Simulation summary

formula	space group	system	measured	method	remark	cell volume per atom [Å3/atom]
SmB5P	P4mm	+2.4% uniaxial strain along [001]	-	SevenNet-0 (machine-learned potential)	-	11.8
OSeTlY	Pmm2, orthorhombic	biaxial ε∥ = +1.6%, (010) plane	-	PET-MAD-S 1.6 (machine-learned potential)	doubtful: it relaxed to a cell whose proportions differ from the given one's by over 8%	29.0
WRe7	Pmmm	-	-	EAM (force field)	-	14.9
Br3CsPb	Amm2, orthorhombic	-	Br3CsPb (Pnma): volume 39.83 Å³/atom (diffraction)	MACE-MPA-0 (machine-learned potential)	-	42.4
Co3Fe3Si2	R3m, rhombohedral	biaxial ε∥ = -0.5%, (0001) plane	-	MACE-MPA-0 (machine-learned potential)	-	11.0
luzonite-type In3GaAs4	P-43m	-1.5% biaxial strain in the (001) plane	-	PBE	-	27.9
GeO8Si3	C2/m, monoclinic	biaxial ε∥ = -1.5%, (100) plane	-	rigid-ion Morse (force field)	-	8.5
Bi4CaMgMn2	Pmm2, orthorhombic	pressurized to 4 GPa	-	LDA	doubtful: the cell isn't fully relaxed	22.8
MgZn5O6	R3	+1% biaxial strain in the (0001) plane	-	rigid-ion Morse (force field)	-	11.8
Cu5W	R-3c, rhombohedral	-	-	MACE-MPA-0 (machine-learned potential)	-	12.6
tetragonal perovskite O3PbTi	-	under uniaxial strain of +4.5% in the [110] direction	unstrained O3PbTi (P4mm): volume 12.62 Å³/atom (298 K, diffraction)	PBEsol	-	12.6
hcp Cu	-	biaxial ε∥ = +1.6%, (0001) plane	unstrained Cu (Fm-3m): volume 11.81 Å³/atom (diffraction)	PBE+D3(BJ)	-	11.6